DFT results

When rhombohedral WO₃ (tungsten trioxide) (R3c, rhombohedral) is calculated with r2SCAN+rVV10, the volume is 13 Å³/atom. When WO3 (P21/c) is measured, the volume is 13.24 Å³/atom (diffraction).

We ran r2SCAN+rVV10 on Cr4Sb2P3 (P21) and found that its volume is 18 Å³/atom.

When tetragonal Ag₂CoFe (P4/nmm, tetragonal) is calculated with DFT-r2SCAN, the volume is 14 Å³/atom.

When tetragonal InPd₆NiTe (P4/mmm, tetragonal) is calculated with DFT-r2SCAN (remark: the magnetic order is undecided), the net magnetic moment is 0.1 μB/atom.

When tetragonal copper manganese arsenide (P4/nmm, tetragonal) is calculated with r2SCAN+rVV10, the formation energy is -0.2 eV/atom.

When the trigonal Fe₇Nb₃Zr₂ (101̄2) surface (P3̄m1, trigonal) is calculated with DFT-PBEsol, the surface energy is 2.8 J/m2.

We ran DFT-r2SCAN on monoclinic Mn₄CrC₂ (C2/c, monoclinic) and found that its shear modulus is 76 GPa and its Young's modulus is 193 GPa.

We ran DFT-HSE06 on orthorhombic LuNaGe (Pnma, orthorhombic) and found that its calculated band gap is 1.2 eV.

We ran DFT-HSE06 on hexagonal Al₂Be₃C₃ (P6₃/mmc, hexagonal) and found that its calculated band gap is 0.8 eV.

We ran r2SCAN+U on Cu2GaO4 (Imma) and found that its formation energy is -1.2 eV/atom.

We ran DFT-HSE06 on cubic In₂ScKF₆ (Fm3̄m, cubic) and found that its calculated least direct gap is 4.77 eV.

When pyrochlore Ru₂Cd₂O₇ is calculated with DFT-HSE06, the calculated band gap is 1.5 eV.

We ran DFT-r2SCAN on Mn2Sc2S5 (P2/m) and found that its net magnetic moment is 0.0 μB/atom.

We ran HSEsol on tetragonal Cu₂CoGeS₄ (copper cobalt germanium sulfide) (I4̄2m, tetragonal) and found that its calculated band gap is 2.0 eV.

We ran DFT-r2SCAN on triclinic Al₅Fe₂Ge₃ (P1, triclinic) and found that its volume is 15 Å³/atom.

When monoclinic AlPO₄ (aluminum phosphate) (P2₁, monoclinic) is calculated with DFT-r2SCAN, the volume is 15 Å³/atom. In the lab, AlPO4 (P3221) shows a volume of 12.88 Å³/atom (298 K, diffraction).

When rhombohedral CoNb (R3̄m, rhombohedral) is calculated with DFT-r2SCAN, the calculated band gap is 0.0 eV.

When tetragonal RuFeMn₂ (I4/mmm, tetragonal) is calculated with DFT-r2SCAN, the largest atomic moment is 3.43 μB, the magnetisation is 0.00 T and the size of the spin polarisation at Fermi level is 0.00 %.

When rhombohedral Mg₂La₂Te₅ (R3̄m, rhombohedral) is calculated with r2SCAN+rVV10, the density is 4.85 g/cm³, the energy above competing phases is 119 meV/atom and the cohesive energy is 4.12 eV/atom.

We ran r2SCAN+rVV10 on tetragonal SnHgMn₂ (P4/mmm, tetragonal) and found that its density is 9.64 g/cm³, its cohesive energy is 2.76 eV/atom and its states at Fermi level is 0.498 per eV per atom.

We ran DFT-r2SCAN on monoclinic RhGa₂CuS₅ (P2₁/m, monoclinic) and found that its volume is 19 Å³/atom.

We ran r2SCAN linear response, Monte Carlo on BaNdCuO2(BO3) (P4bm) and found that its Néel temperature by linear response is 192 K.

We ran DFT-r2SCAN on the (01-11) surface of Cr2Mn3H5 (P-3m1) and found that its surface energy is 1.1 J/m2.

When triclinic MoScO₃ (P1̄, triclinic) is calculated with DFT-r2SCAN, the density is 5.43 g/cm³, the energy above competing phases is 118 meV/atom and the cohesive energy is 6.40 eV/atom.

When cubic Pd₄TiSc₃Sb₄ (P4̄3m, cubic) is calculated with r2SCAN+rVV10, the bulk modulus is 112 GPa.

When orthorhombic Ti₂O₃ (titanium(III) oxide) (Immm, orthorhombic) (double counting: following, bands: r2scan, kelvin: 600) is calculated with r2SCAN+DMFT at 600 K, the share of one kind of magnetic ion in the states at the poorer edge of the gap by DMFT is 0.00 %.

We ran DFT-r2SCAN on hexagonal Al₃AgO₅ (P6̄m2, hexagonal) and found that its net magnetic moment is 0.0 μB/atom.

When trigonal Ge₂TaSe₄ (P3m1, trigonal) is calculated with r2SCAN+rVV10, the largest atomic moment is 0.31 μB, the magnetisation is 0.00 T, the size of the spin polarisation at Fermi level is 0.00 % and the lead of parallel spins over the best other order is -16 meV per magnetic atom.

We ran DFT-PBEsol on Y4Mg4Co7Ir (Cmm2) and found that its bulk modulus is 81 GPa.

We ran r2SCAN+U+rVV10 on NiF4 (C2/m) (remark: the magnetic order is undecided) and found that its largest atomic moment is 1.04 μB, its magnetisation is 0.21 T, its size of the spin polarisation at Fermi level is 100 % and its lead of parallel spins over the best other order is 0.8 meV per magnetic atom.

We ran DFT-r2SCAN on monoclinic WMgYNaO₆ (P2₁, monoclinic) and found that its bulk modulus is 141 GPa.

When tetragonal Al₄CoFe (P4/mmm, tetragonal) is calculated with DFT-r2SCAN, the formation energy is -0.1 eV/atom.